Calculated properties

Ti2Nb3S4 [C2/m, monoclinic] | GGA-PBEsol | volume: 16 Å³ per atom
CdZn2As2 [P4_2/nmc, tetragonal] | r²SCAN | volume: 22 Å³ per atom
GeSe2 [P-3m1, trigonal] | r²SCAN+D4 | volume: 23 Å³ per atom
LaGe2 [P6/mmm] | r²SCAN+rVV10 | volume: 24 Å³ per atom
CoTaTe2 [P2_1/c, monoclinic] | r²SCAN | volume: 24 Å³ per atom [experiment: volume 22.21 Å³/atom (298 K, diffraction)]
NaYZr2N4 [R-3m, rhombohedral] | GGA-PBEsol | volume: 13 Å³ per atom
PtAu3Al4 [R3, rhombohedral] | r²SCAN | volume: 16 Å³ per atom
FeOsSi4 [P4/mmm], no spin | r²SCAN | volume: 14 Å³ per atom
V2O5 [P-3m1, trigonal], NSP calculation | r²SCAN | volume: 19 Å³ per atom [experiment: V2O5 (Pmmn): volume 12.80 Å³/atom (292 K, diffraction)]
Nb11FeSi24 [C222, orthorhombic] | r²SCAN | volume: 14 Å³ per atom
YHf2Zr10C8O8 [C2/m, monoclinic] | r²SCAN | volume: 14 Å³ per atom
LiGe4Se [P-3m1, trigonal] | r²SCAN+rVV10 | volume: 22 Å³ per atom